- hexagonal GST147 (P-3m1), uniaxial strain ε = +1.5% along [11-20]: HSE computed lowest direct bandgap 0.481 eV
- Mo2AsP (Pmc21): r²SCAN electrical resistivity at 300 K 54.0 micro-ohm cm
- Co2RhTi3 (P4/mmm): PET-OMat-S (machine-learned potential) (remark: without LO-TO splitting) highest phonon wavenumber at q = 0 (without LO–TO splitting) 273 cm⁻¹
- TiZrHf2N4 (P4mm): PET-OMat-S (machine-learned potential) (remark: without LO-TO splitting) highest phonon wavenumber at q = 0 (without LO–TO splitting) 609 cm⁻¹
- Zn2PdMo (P4/mmm): PET-OMat-S (machine-learned potential) K0 150 GPa
- Ba2Zn4Al2SiGe (Amm2), -2.25% uniaxial strain along [001]: r²SCAN+SOC N(E) within ~0.2 eV of EF 0.370 states/eV per atom, strain energy Es 2.360 meV per atom, tension-positive uniaxial stress -1.644 GPa
- HfZrTiO6 (P3m1): rVV10 conduction-band effective mass 2.62 m_e
- PtTiS4 (P-3m1): optB88-vdW (remark: without LO-TO splitting) highest phonon wavenumber at q = 0 (without LO–TO splitting) 347 cm⁻¹
- AlTaW4 (Cmmm): PET-OMAD-S (machine-learned potential) polycrystalline shear modulus in the Voigt-Reuss-Hill approximation 94.77 GPa, isotropic Young's modulus in the Voigt–Reuss–Hill (VRH) scheme 249.9 GPa, VRH Poisson's ratio 0.319, longitudinal wave velocity of the polycrystalline aggregate 4.648 km s⁻¹, polycrystalline shear wave velocity 2.398 km s⁻¹, elastic Debye temperature θD 318.3 K
- PtMgO3 (Cmcm): r²SCAN volume per atom 10.2 Å^3/atom
- CaZr2Pt3 (P4/mmm): WC N(E) within ~0.2 eV of EF 0.736 states/eV per atom
- NiPd2Zn (Fm-3m), on the lattice of NiAu2Zn: LAK computed VBM–CBM gap 0.00 eV
- TaTlCs2Se4 (I-42m): r²SCAN volume per atom 37.8 Å^3/atom
- GaIn3Sc3N7 (R3m), (0001) plane strained biaxially by -0.5%: r²SCAN lattice parameter a 3.192 Å, unit cell dimension c 54.93 Å, ρ 6.652 g cm⁻³, average distance from each atom to its closest neighbor 2.243 Å, shortest Ga–neighbor distance in the first coordination shell 2.179 Å, d_max from Ga to its first coordination shell 2.181 Å
- SnNbS2Se2 (P-6m2), pressure: 0.5 GPa: LDA lowest q = 0 optical phonon frequency ν_opt (minus sign if imaginary) 43.97 cm⁻¹
- φ-In2Ag (I4/mcm), (001) plane strained biaxially by -3%: LDA N(E) within ~0.2 eV of EF 0.387 states/eV per atom
- InAg3CaSr (Cm): r²SCAN volume per atom 25.3 Å^3/atom
- Ba4Sr2Te5S (Cm): PBEsol+D3(BJ) (remark: doubtful: it includes the strain energy of another functional's geometry) E_f -1.82 eV atom⁻¹
- BeZn3Te4 (P-4m2), -2.4% biaxial strain in the (100) plane: SevenNet-l3i5 (machine-learned potential) volume per atom 27.1 Å^3/atom
- AlB2-type titanium diboride, (10-10) plane strained biaxially by +2.4%: rSCAN volume per atom 8.9 Å^3/atom; vs measured: unstrained TiB2 (P6/mmm): volume = 8.59 Å³/atom (diffraction)
- Ga2ZnGeN4 (I-42m): GGA-PBEsol E_f -0.44 eV atom⁻¹
- YInSc2Te2 (P4mm), +1.6% biaxial strain in the (001) plane: r²SCAN volume per atom 27.0 Å^3/atom
- InCuAgSc (F-43m): HISS+SOC computed VBM–CBM gap 0.00 eV
- GaIn2P2As (Cm): GGA-PBEsol longitudinal wave velocity of the polycrystalline aggregate 4.800 km s⁻¹, polycrystalline shear wave velocity 2.663 km s⁻¹, elastic Debye temperature θD 304.7 K